Calculated properties

Crystal & Symmetry & System & Theory & Remark & Result & measured \\
\hline
Cs2PuBr3Cl3 & P1 & - & TM & - & largest single-site spin moment (m_max) 4.331 Bohr magnetons & - \\
La2Mn2O3Te2 & I4/mmm & - & TPSS & - & largest single-site spin moment (m_max) 4.143 Bohr magnetons & - \\
NaMoIn2F6 & #225 & - & HSE & - & largest single-site spin moment (m_max) 1.986 Bohr magnetons & - \\
VF2Cl2 & #13 & at 4.5 GPa & HSE06+D3(BJ) & - & largest single-site spin moment (m_max) 0.875 Bohr magnetons & - \\
wolframite-type nickel molybdate & - & (001) biaxial strain, ε∥ = -3%, ε⊥ = 0 & r²SCAN & not the ground state & largest single-site spin moment (m_max) 1.604 Bohr magnetons; E_strain 24.16 meV/atom; average of the two in-plane principal stresses (tension taken as positive) -13.26 GPa & unstrained NiMoO4 (C2/m): ordered moment = 1.45 μB (for Ni, 1.5 K, neutron powder diffraction) \\
ZnVAlO4 & #74 & - & AM05+U & - & largest single-site spin moment (m_max) 1.918 Bohr magnetons & - \\
CsRb3Ni2O4 & #38 & - & r²SCAN50 & - & largest single-site spin moment (m_max) 1.686 Bohr magnetons; mixing enthalpy with respect to I4/mmm Cs2NiO2 and I4/mmm Rb2NiO2 8.618 meV/atom & - \\
LiFeF6 & #149 & keeping the LiRuF6 lattice & BLYP & - & largest single-site spin moment (m_max) 2.146 Bohr magnetons & - \\
hexagonal Gd2O3 & P-3m1 & - & HSE & - & largest single-site spin moment (m_max) 6.921 Bohr magnetons & - \\
antiperovskite tetracobalt nitride & - & - & HSE & - & largest single-site spin moment (m_max) 1.876 Bohr magnetons & Co4N (Pm-3m): ordered moment = 1.48 μB (film, for Co, 300 K, XMCD) \\
Ca5VO6 & #12 & +2% strain applied along the [010] axis & r²SCANh & not the ground state & largest single-site spin moment (m_max) 2.451 Bohr magnetons; E_strain 3.217 meV/atom; σ_uniaxial (tensile > 0) 3.947 GPa & - \\
Mg2V2I3Br5 & #8 & - & HLE17 & not the ground state & largest single-site spin moment (m_max) 2.832 Bohr magnetons & - \\